[PBE+D3(BJ)] In4TeSe2S (space group P3m1), ordered, space group P3m1, 12% unlike pairs: crystal density = 5.357 g cm⁻³, average nearest-neighbor distance = 2.680 Å, unit-cell parameter a = 4.070 Å, cell length c = 33.56 Å
[LDA] layered perovskite La2Ag2Ti3O10: volume per atom = 11.8 Å3/atom [measured: volume 12.43 Å³/atom (diffraction)]
[optB88-vdW] TaN (space group P6_3/mmc), -4.5% biaxial strain in (0001), no Poisson relaxation (remark: without LO-TO splitting): highest Γ-point phonon frequency = 643 1/cm
[r2SCAN] CdHfO3 (space group R3c): bulk modulus K = 187 GPa
[revPBE+D3] wurtzite ZnO: lowest optical phonon frequency at Γ (imaginary shown as negative) = 98.85 1/cm
[r2SCAN] Ti4AlSi3 (space group Pm): unit-cell parameter a = 5.062 Å, unit-cell parameter b = 3.656 Å, cell length c = 6.600 Å, crystal density = 4.115 g cm⁻³, average nearest-neighbor distance = 2.495 Å, angle between the a and c axes of the conventional cell = 90.14 deg
[PBE] MnPtTe2 (space group P-3m1), uniaxial [11-20] strain of +1.5%: volume per atom = 22.2 Å3/atom
[HSE06] Ga2NBr (space group P-6m2): calculated min. direct gap = 1.382 eV
[PBE] GaAl2As3 (space group P3m1): bulk modulus K = 65 GPa
[optB88-vdW] BN (space group Fmm2), -3.6% biaxial strain parallel to (010): calculated energy band gap = 3.42 eV [measured: unstrained BN (hexagonal (α-BN), P63/mmc): band gap 6.0 eV (approximate)]
[CHGNet 0.3.0 (machine-learned potential)] NaBaHfBiO6 (space group F-43m), uniaxial [110] strain of -0.75%: volume per atom = 14.8 Å3/atom
[SevenNet-0 (machine-learned potential)] PtNi2Si6 (space group P-3m1) (remark: without LO-TO splitting): highest Γ-point phonon frequency = 362 1/cm
[GFN1-xTB (tight binding)] anatase TiO2 (space group I41/amd), at 12 GPa: volume per atom = 9.3 Å3/atom [measured: TiO2 (I41/amd) at ambient pressure: volume 11.35 Å³/atom (298 K, diffraction)]
[PBE] Zr2S2SeTe, 2D form (remark: doubtful): ionization potential = 5.02 eV
[PBEsol] MnNbO4 (space group I-4m2) (remark: doubtful: it includes the strain energy of another functional's geometry): ΔH_f = -2.25 eV atom⁻¹
[PBE] AgAlTe2 (space group I-42d), +0.75% biaxial strain parallel to (001) (remark: without LO-TO splitting): highest Γ-point phonon frequency = 299 1/cm
[PBE+D3(BJ)] AsSbSeTe2 (space group Cm): ΔH_f = -0.05 eV atom⁻¹
[PET-OMAD-S (machine-learned potential)] SrHfC3N6 (space group R3) (remark: without LO-TO splitting): highest Γ-point phonon frequency = 2060 1/cm
[CHGNet 0.3.0 (machine-learned potential)] hexagonal MoP, -1.5% biaxial strain parallel to (0001): lowest optical phonon frequency at Γ (imaginary shown as negative) = 253.1 1/cm
[PBEsol] CaPbSn2O6 (space group Pmm2): calculated min. direct gap = 2.210 eV
[MACE-MPA-0 (machine-learned potential)] PdNi3Ge4 (space group P2_1/m): Voigt–Reuss–Hill shear modulus = 48.01 GPa, Hill-averaged Young's modulus = 127.1 GPa
[PBEsol] antifluorite K2ReCl6 (space group Fm-3m): unit-cell parameter a = 9.774 Å, crystal density = 3.394 g cm⁻³, average nearest-neighbor distance = 2.595 Å [measured: a = 9.88 Å (K2PtCl6 type (J1_1)), density 3.34 g/cm³ (298 K)]
[PBE] Li2AuGe (space group F-43m), under 4.5 GPa pressure: unit-cell parameter a = 6.130 Å, crystal density = 8.175 g cm⁻³, average nearest-neighbor distance = 2.654 Å, minimum distance from Ge to its nearest neighbors = 2.654 Å, maximum distance from Ge to its first-shell neighbors = 2.654 Å, volumetric strain = -5.858 % [measured: Li2AuGe (F-43m) at ambient pressure: a = 6.17 Å (diffraction)]
[PBE+D3(BJ)] TaPtS4 (space group P2/m): unit-cell parameter a = 5.487 Å, unit-cell parameter b = 3.498 Å, cell length c = 5.979 Å, crystal density = 7.297 g cm⁻³, average nearest-neighbor distance = 2.427 Å, angle between the a and c axes of the conventional cell = 90.48 deg
[PBE] wurtzite InSb (space group P6_3mc), uniaxial [11-20] strain of +1.2%: E_strained − E_unstrained = 0.723 meV per atom, uniaxial normal stress (compression negative) = 0.587 GPa
[PBEsol] NbZr2O6 (space group I4/mmm), +1.2% biaxial strain parallel to (110): volume per atom = 10.8 Å3/atom
[PBE] VZn2Al (space group P4/mmm): unit-cell parameter a = 3.809 Å, cell length c = 3.895 Å, crystal density = 6.132 g cm⁻³, average nearest-neighbor distance = 2.693 Å, minimum distance from V to its nearest neighbors = 2.693 Å, maximum distance from V to its first-shell neighbors = 2.724 Å
[PET-OMAD-S (machine-learned potential)] Ge2SiN4 (space group Cc), +1.5% biaxial strain parallel to (001): E_strained − E_unstrained = 6.411 meV per atom, avg. in-plane stress (+ = tension) = 6.174 GPa
[PBE0@PBE] Ga2AlP3 (space group Cm), Cm order with 39% unlike pairs: calculated energy band gap = 2.82 eV
[rSCAN] AsAlNSb (space group R3m), in the InAlNSb lattice: density of states N(E) averaged over approximately E_F ± 0.2 eV = 0.419 states/eV per atom, average electron speed at the Fermi level = 5.954 10⁵ m/s
[PBE] GaSe, 2D form, +1% uniaxial strain along the shortest lattice vector: calculated min. direct gap = 1.826 eV
[SevenNet-0 (machine-learned potential)] Mn2NF2Cl (space group Pmmm) (remark: not the ground state): volume per atom = 13.9 Å3/atom